When Ag (Fm-3m) is measured, the volume is 17.05 Å³/atom (293 K, diffraction). DFT (r2SCAN) predicts that Ag (Fm-3m) has a volume of 17.3 Å³/atom.
HISS predicts that neutral interstitial Ti in zirconium titanium vanadium sulfide ZrTi2VS8 (P-1) (36-site supercell) has a net spin moment of the cell of 7 μB and a largest spin moment on one atom of 2.268 μB.
SevenNet-l3i5 (machine-learned potential) predicts that the scandium hafnium titanium antimonide ScHfTi2Sb2 (I4mm) has a lowest optical phonon at the zone centre (negative if imaginary) of 79.19 cm⁻¹.
PET-OMat-S (machine-learned potential) predicts that a neutral Sb-on-Au antisite in AuSn2Sb (R-3m) (28-atom cell, from the pure elements) has a formation energy of 0.64 eV.
hybrid DFT (HSE06) predicts that Pd3AgCu2 intermetallic (P4/mmm) has a density of states within about 0.4 eV of the Fermi level of 0.369 states/eV per atom.
PET-OMat-S (machine-learned potential) gives HfTa5W6 intermetallic (Immm) a volume of 17.3 Å³/atom.
DFT-PBEsol predicts that a neutral Ru antisite on the Ir site in Hf3Ru2Ir intermetallic (P4/mmm) (24-atom supercell, referenced to the pure elements) has a formation energy of 0.17 eV.
DFT (LDA) predicts that the (110) facet of WNi2Cu intermetallic (P4/mmm) (film 7.5 angstroms in thickness) has a work function of 4.63 eV.